When O incorporated on the S sublattice (2-fold site) in NaBS2 in R-3c, #167 (1 in 24) is calculated with r²SCAN0, the calculated widest DOS gap near the Fermi level EF is 4.627 eV and the calculated energy gap between occupied and unoccupied states is 4.627 eV. In the lab, GaTe0.5Se0.5 (alloy, monoclinic, C2/m) shows a band gap of 1.8 eV (nanostructure, photoluminescence). We ran B3LYP on Ga2TeSe in P-1, #2 and found that its calculated widest DOS gap near the Fermi level EF is 1.287 eV and its calculated energy gap between occupied and unoccupied states is 1.287 eV. As measured, undoped ZrSiO4 (body-centred tetragonal, I41/amd) has a band gap of 6.5 eV (approximate). When Be incorporated on the Si sublattice in zircon-type ZrSiO4 (12.5% Be) is calculated with HISS, the calculated widest DOS gap near the Fermi level EF is 4.842 eV, the calculated energy gap between occupied and unoccupied states is 0.767 eV, the net spin magnetic moment per cell is 2 μ_B and the max. atomic spin moment ms is 0.406 μ_B. When C3N in Cmmm is calculated with PBE0, the calculated widest DOS gap near the Fermi level EF is 0.452 eV and the calculated energy gap between occupied and unoccupied states is 0.452 eV. We ran r²SCAN+D3(BJ) on Ru incorporated on the Cu sublattice in CuC2N3 in Cmcm, #63 (1 in 6) and found that its calculated widest DOS gap near the Fermi level EF is 0.723 eV and its calculated energy gap between occupied and unoccupied states is 0.723 eV. We ran RS-DDH on a neutral P-on-Ga antisite defect in Al4Ga3P7 in R3, #146 (28-atom cell) and found that its calculated widest DOS gap near the Fermi level EF is 1.080 eV and its calculated energy gap between occupied and unoccupied states is 0.818 eV. When N incorporated on the O sublattice (3-fold site) in SnCoNa2O4 in P2/m, #10 (1 in 16) is calculated with DFT (r2SCAN), the calculated widest DOS gap near the Fermi level EF is 0.699 eV and the calculated energy gap between occupied and unoccupied states is 0.417 eV. When a neutral Se-on-Te antisite defect (site 1 of 4) in Sn4Pb4Se3Te5 in Cm, #8 (32-atom cell) is calculated with HISS, the calculated widest DOS gap near the Fermi level EF is 0.798 eV and the calculated energy gap between occupied and unoccupied states is 0.798 eV. When a neutral Mg-on-Mn antisite defect in MnMgLi2F6 in R3, #146 (40-atom cell) is calculated with LMBJ, the calculated widest DOS gap near the Fermi level EF is 6.638 eV and the calculated energy gap between occupied and unoccupied states is 6.638 eV. When Li incorporated on the Na sublattice in Ta2NaKO6 in Fm-3m, #225 (1 in 4) is calculated with hybrid DFT (HSE06), the calculated widest DOS gap near the Fermi level EF is 3.652 eV and the calculated energy gap between occupied and unoccupied states is 3.652 eV. Measurements on undoped MnP4 (monoclinic 8-layer (8L), C2/c) find a band gap of 0.28 eV (single crystal, thermal gap, twice the resistivity activation energy, resistivity vs temperature). When As incorporated on the P sublattice (site 8 of 8) in gamma-MnP4 (1 in 32) is calculated with SCAN0, the calculated widest DOS gap near the Fermi level EF is 2.715 eV and the calculated energy gap between occupied and unoccupied states is 2.715 eV. When Si2CN4 in Aea2, #41 is calculated with GFN1-xTB (tight binding), the calculated widest DOS gap near the Fermi level EF is 3.826 eV and the calculated energy gap between occupied and unoccupied states is 3.826 eV. We ran WC on Al4PAsSb2 in Pmm2, #25 and found that its calculated widest DOS gap near the Fermi level EF is 0.574 eV and its calculated energy gap between occupied and unoccupied states is 0.574 eV. We ran SOGGA on Ba substituting for Ra in Ra2LuSbO6 in Fm-3m (25% Ba) and found that its calculated widest DOS gap near the Fermi level EF is 3.325 eV and its calculated energy gap between occupied and unoccupied states is 3.325 eV. When Mg2BaO3 in Immm, #71 is calculated with r²SCAN+D4, the calculated widest DOS gap near the Fermi level EF is 3.745 eV and the calculated energy gap between occupied and unoccupied states is 3.745 eV. We ran r²SCAN0 on Cr incorporated on the vanadium sublattice (site 1 of 3) in V3TiO8 in Pm, #6 (1 in 6) (remark: doubtful) and found that its calculated widest DOS gap near the Fermi level EF is 3.786 eV.